Simulation summary

At the DFT-PBE level, Ta₂NbW₂C₅ (R3̄m) (under an applied pressure of 7.5 GPa) shows a calculated bandgap energy of 0.00 eV.
At the GW (G₀W₀@PBE) level, WSSe (P-3m1) (+2.4% biaxial strain in the (0001) plane, other dimensions held) (remark: doubtful) shows a calculated bandgap energy of 1.82 eV. As measured, WSSe (P3m1) has an optical gap of 1.9 eV (film, 1 layer, 0 K, photoluminescence).
At the DFT (r2SCAN) level, TiGeSi₂O₈ (P3m1) (under an applied pressure of 15 GPa) (remark: doubtful) shows an orientationally averaged effective hole mass (harmonic average) of 1.752 m0.
At the DFT-PBEsol level, HfSiC2 (R3m) (-1.5% biaxial strain in the (0001) plane) shows a V/N of 12.7 Å³/atom.
According to DFT (LDA), SnHf3O8 (P3m1) (-0.8% biaxial strain in the (0001) plane) has an orientationally averaged effective hole mass (harmonic average) of 1.642 m0, a strain energy Es of 1.060 meV atom⁻¹ and a mean biaxial stress (tension positive) of -0.664 GPa.
At the DFT (r2SCAN) level, MnFeAl₄O₈ (I4̄m2) shows a largest single-site spin moment (m_max) of 4.460 μ_B.
At the LDA (VWN) level, ZrPtS4 (P3m1) (remark: doubtful: the gap is so narrow that the bands may be inverted) shows an orientationally averaged effective hole mass (harmonic average) of 1.155 m0.
At the DFT (r2SCAN) level, MgCdZn₂O₄ (P3m1) shows a calculated bandgap energy of 0.92 eV.
According to revTPSS, Ti₂SiGe (Pmmm) has a near-Fermi-level density of states (DOS, window half-width ≈ 0.2 eV) of 0.574 states/eV per atom.
At the PBE+D3(BJ) level, Al₂Te₃ (P3̄m1) (-1.2% [112̄0] uniaxial strain) shows a unit-cell parameter a of 3.978 Å, a unit-cell parameter c of 9.735 Å, a mass density of 5.478 g/cm^3, an avg. NN distance rNN of 2.733 Å, a distance from aluminum to the closest atom in its first coordination shell of 2.682 Å and a maximum first-shell bond length around aluminum of 2.966 Å. As measured, unstrained Al2Te3 (defect wurtzite) has a density of 4.5 g/cm³.
At the DFT-PBEsol level, CsSb₂Se₄ (P1̄) (+3% biaxial (001) strain at constant perpendicular cell length) shows a calculated Eg^dir of 1.184 eV.
According to PET-OMat-S (machine-learned potential), Ti3Ta3C4N2 (P4mm) (+3.6% shear strain between [110] and [001]) has a strain energy Es of 5.751 meV atom⁻¹ and a tangential stress of 4.901 GPa.
At the GW (G₀W₀@PBE) level, wurtzite MgO shows a calculated bandgap energy of 5.55 eV. As measured, MgO (Fm-3m) has a band gap of 7.8 eV (direct).
At the RPBE level, KTi₂TaO₆ (P4mm) (remark: not the ground state) shows an enthalpy of formation of -2.43 eV/atom.
At the DFT-PBEsol level, GeZr₂O₆ (C2) shows an enthalpy of formation of -2.73 eV/atom.
According to DFT (r2SCAN), Cu₂AuAl (Fm3̄m) (under an applied pressure of 7.5 GPa) has a near-Fermi-level density of states (DOS, window half-width ≈ 0.2 eV) of 0.240 states/eV per atom and a Fermi-surface average of vF of 13.22 10⁵ m/s.
At the DFT (r2SCAN) level, Hf₃Nb₂O₁₀ (I4/mmm) shows a mass density of 9.305 g/cm^3, an avg. NN distance rNN of 2.166 Å, a unit-cell parameter a of 3.552 Å, a unit-cell parameter c of 24.93 Å and a mean distance d_avg of the 8 nearest atoms from the Nb site of 2.161 Å.
At the LAK level, Co₃Ag (I4/mmm) (ferromagnetic order) shows a net spin moment of 1.47 μB per atom.
At the DFT-PBEsol level, BaCaSn₂O₆ (Pm) shows a mass density of 6.224 g/cm^3, an avg. NN distance rNN of 2.151 Å, a unit-cell parameter a of 4.091 Å, a b-axis lattice constant of 5.768 Å, a unit-cell parameter c of 5.776 Å and a cell angle beta (conventional cell) of 90.68 degrees.
According to DFT (r2SCAN), Cd₂SSe (Cm) (+4.5% [100]/[010] shear strain) has a me* of 0.12 m0.
At the SCAN level, LiFe₂ZnAs₂ (P4mm) (-1% [001] uniaxial strain) shows a calculated bandgap energy of 0.00 eV.
At the DFT-PBEsol level, SiSb (Fm3̄m) shows a longitudinal acoustic velocity (polycrystalline average) of 5.033 km/s, a transverse acoustic velocity vT in polycrystalline form of 2.881 km/s and a θD from the mean sound velocity of 340.9 K.
At the DFT-PBE level, SnCl₄ (P2/c) (using the ZrCl₄ cell parameters) shows a me* of 0.74 m0.
According to Stillinger-Weber (force field), Zn₅SSe₃Te (Imm2) ((001) biaxial strain, ε = -1.5%) has a strain energy Es of 3.834 meV atom⁻¹ and a mean biaxial stress (tension positive) of -1.746 GPa.
According to PBE+D3(BJ), InSb₃SeTe₅ (Cm) has a mass density of 6.596 g/cm^3, an avg. NN distance rNN of 2.842 Å, a unit-cell parameter a of 15.10 Å, a b-axis lattice constant of 4.161 Å, a unit-cell parameter c of 9.641 Å and a cell angle beta (conventional cell) of 95.69 degrees.
At the PBE+D3(BJ) level, InGa₃Se₃S (P3m1) ((0001) biaxial strain, ε = -0.8%) (remark: doubtful) shows a unit-cell parameter c of 15.96 Å.
At the PBE0 level, Al₆PN₅ (P31m) shows a calculated Eg^dir of 5.096 eV.
At the DFT-PBE level, InGa₂SbAs₂ (P3m1) shows a V/N of 27.9 Å³/atom.
According to PET-OMat-S (machine-learned potential), WMo2Pt6 (C2/m) (-1.6% uniaxial strain along [001]) has a V/N of 15.3 Å³/atom.
According to RPBE, BaSrAs₄O₁₂ (P2/m) has a me* of 0.48 m0.
At the MACE-MPA-0 (machine-learned potential) level, InGaSb₂ (P3m1) (remark: without LO-TO splitting) shows a top zone-centre optical mode of 194 1/cm.
At the PBE0 level, Ba₄Nb₂O₉ (P6₃/m) ((0001) biaxial strain, ε = +0.8%) shows a calculated Eg^dir of 5.941 eV.